Computed values

DFT-r2SCAN gives PbOs2O6 (Pnma) a largest local moment of 0.94 μ_B, a volume magnetization μ0M of 0.00 T and a FM stabilisation energy against the most favourable competing order of -192 meV per magnetic atom.
r2SCAN+rVV10 gives ordered FeI0.5Br1.5 (Pm, no. 6) a largest local moment of 3.54 μ_B, a volume magnetization μ0M of 0.00 T and a FM stabilisation energy against the most favourable competing order of -94 meV per magnetic atom.
r2SCAN+U predicts that α-FeB2O4 has a largest local moment of 3.48 μ_B, a volume magnetization μ0M of 0.00 T and a FM stabilisation energy against the most favourable competing order of -3 meV per magnetic atom.
r2SCAN+U gives Li4CoMn3O8 (C2/m, no. 12) (remark: the magnetic order is undecided) a largest local moment of 3.38 μ_B, a volume magnetization μ0M of 0.64 T and a FM stabilisation energy against the most favourable competing order of -7 meV per magnetic atom.
As measured, MnO (Fm-3m) has an ordered moment of 4.79 μB (for Mn). r2SCAN+U gives wurtzite MnO (P63mc) a largest local moment of 4.01 μ_B, a volume magnetization μ0M of 0.00 T and a FM stabilisation energy against the most favourable competing order of -138.6 meV per magnetic atom.
DFT-r2SCAN predicts that LaFeGe3 (I4mm) has a largest local moment of 1.71 μ_B, a volume magnetization μ0M of 0.14 T, a magnitude of the spin polarisation P at the Fermi energy of 6 % and a FM stabilisation energy against the most favourable competing order of 47 meV per magnetic atom.
r2SCAN+D4 gives IrXeF7 (P1, no. 1) (remark: the magnetic order is undecided) a largest local moment of 0.89 μ_B, a volume magnetization μ0M of 0.15 T and a FM stabilisation energy against the most favourable competing order of 0.0 meV per magnetic atom.
r2SCAN+U gives KNb2MoF6 (R-3m, no. 166) (remark: the magnetic order is undecided) a largest local moment of 3.86 μ_B, a volume magnetization μ0M of 0.01 T and a magnitude of the spin polarisation P at the Fermi energy of 10 %.
r2SCAN+U gives Mn2FeF6 (P42/mnm, no. 136) a largest local moment of 4.24 μ_B, a volume magnetization μ0M of 0.00 T and a FM stabilisation energy against the most favourable competing order of -20 meV per magnetic atom.
When FeO (Fm-3m) is measured, the ordered moment is 4.03 μB (for Fe, for the composition Fe₀.₉₉O, at 8 K, by neutron diffraction, on a powder). r2SCAN+U predicts that iron(II) oxide (C2/m, no. 12) has a largest local moment of 3.46 μ_B, a volume magnetization μ0M of 0.00 T and a FM stabilisation energy against the most favourable competing order of -33 meV per magnetic atom.
DFT-r2SCAN predicts that ThTi2Si2C (Pmmn, no. 59) (remark: the magnetic order is undecided) has a largest local moment of 0.62 μ_B, a volume magnetization μ0M of 0.00 T, a magnitude of the spin polarisation P at the Fermi energy of 0.0 % and a FM stabilisation energy against the most favourable competing order of -2 meV per magnetic atom.
DFT-r2SCAN predicts that Gd2Sc2OsCl4 (Cc, no. 9) has a largest local moment of 7.07 μ_B, a volume magnetization μ0M of 0.00 T and a FM stabilisation energy against the most favourable competing order of -7 meV per magnetic atom.